We ran r2SCAN on BaCaAuAs (F-43m) and found that its volume is 28 Å³/atom.
When FeAl (Cmcm) is calculated with PBEsol, the calculated band gap is 0.0 eV. Experimentally, FeAl (Pm-3m) has a band gap of 0 eV (metallic, no gap).
When ZrSe₂I₂ (C2/m) (under biaxial strain of -1% in the (001) plane) is calculated with r²SCAN+D3(BJ), the volume is 32 Å³/atom.
When RbKZnSn (P2₁/m) is calculated with r2SCAN, the volume is 37 Å³/atom.
We ran N12 on SrAuP (P6₃/mmc) (using the SrAuAs cell parameters) and found that its calculated band gap is 0.0 eV.
We ran PET-OMat-S (machine-learned potential) on W₂InSi₃ (P4mm) and found that its volume is 15 Å³/atom.
When MgBeZn₂Se₄ (P3m1) is calculated with r2SCAN (remark: without LO-TO splitting), the highest zone-center phonon frequency is 516 cm-1.
When PbZn₃S₃Te (P3m1) is calculated with r2SCAN, the mean electron effective mass is 0.84 m_e.
We ran r2SCAN on PbSe2 (Pa-3) (+2.4% biaxial strain in the (111) plane, other dimensions held) (remark: without LO-TO splitting) and found that its highest zone-center phonon frequency is 265 cm-1.
When La₂PtMgN (P4/mmm) is calculated with PET-OMat-S (machine-learned potential), the formation energy is -0.9 eV/atom.
We ran rigid-ion Morse (force field) on Ge₃SiO₈ (Cmmm) and found that its volume is 9 Å³/atom.
When AgInSSe (Cc) is calculated with HSE06, the lattice constant a is 8.539 Å, the lattice constant b is 8.548 Å, the lattice constant c is 7.167 Å, the density is 5.234 g/cm³, the mean distance to the nearest neighbour is 2.530 Å and the β of the conventional cell is 126.0 °.
When Zn2Hg2SeS3 (P1) is calculated with PBEsol, the mean electron effective mass is 0.12 m_e.
We ran PET-MAD-S 1.6 (machine-learned potential) on V (P6/mmm) and found that its lowest optical phonon at the zone centre (negative if imaginary) is -203.3 cm⁻¹.
When In₃GaP₃Bi (Cm) is calculated with PBEsol, the formation energy is -0.1 eV/atom.
When In₄PAs₂Sb (R3m) is calculated with PBEsol (remark: without LO-TO splitting), the highest zone-center phonon frequency is 303 cm-1.
We ran SOGGA11-X on Zn₄Se₃Te (Pmm2) (under +5.4% shear between [100] and [001]) and found that its calculated band gap is 3.8 eV.
When half-Heusler VCoSn (F-43m) is calculated with PET-OMAD-S (machine-learned potential), the bulk modulus is 159 GPa.
When HfPd2Mn (I4/mmm) is calculated with r2SCAN, the net magnetic moment is 1.0 μB/atom.
We ran HISS on Hf₂VMo₂ (R-3m) and found that its density of states within about 0.2 eV of the Fermi level is 0.676 states/eV per atom.
We ran MN15 on In₄GaAlAs₆ (P3m1) and found that its calculated smallest direct gap is 1.820 eV.
When LiFe2Si (Fm-3m) is calculated with HISS (remark: doubtful), the elastic constant C11 is 80.81 GPa, the elastic constant C12 is 119.2 GPa and the elastic constant C44 is 104.7 GPa.
We ran PBEsol on MnB₂ (P6₃/mmc) (using the WB₂ cell parameters) and found that its lowest optical phonon at the zone centre (negative if imaginary) is 84.45 cm⁻¹.
When Sn₂Si₃C₃ (Pm) is calculated with r2SCAN (remark: without LO-TO splitting), the highest zone-center phonon frequency is 1000 cm-1.
We ran HSE06 on Nb₂VS₃ (R32) (remark: doubtful: it includes the strain energy of another functional's geometry) and found that its energy of mixing from NbS and VS in the P-6m2 structure is 26.54 meV/atom.
We ran PBEsol on Be2Al2Si2P5N (P1) (-2.4% uniaxial strain along [100]) (remark: doubtful) and found that its mean electronic relative permittivity is 10.10 and its long-wavelength refractive index (mean over directions) is 3.178.
We ran rVV10 on Al₂TeSeAt₂ (P-1) and found that its volume is 36 Å³/atom.
We ran rVV10 on HfSn4S3Se7 (P3m1) and found that its elastic constant C33 is 34.74 GPa, its elastic constant C44 is 9.57 GPa and its Poisson's ratio (Hill average) is 0.271.
We ran PBEsol on K₂ScCl₅ (P4/mmm) and found that its formation energy is -2.1 eV/atom.
We ran PBEsol on Ti₄MoPd₃ (P4/mmm) (remark: without LO-TO splitting) and found that its highest zone-center phonon frequency is 303 cm-1.
We ran HSE06+D3(BJ) on SiGeS₂Se₂ (Imma) and found that its mean electron effective mass is 0.33 m_e.
We ran r²SCAN+rVV10 on Ge₃Sb₂SeTe₅ (R3m) and found that its formation energy is -0.1 eV/atom.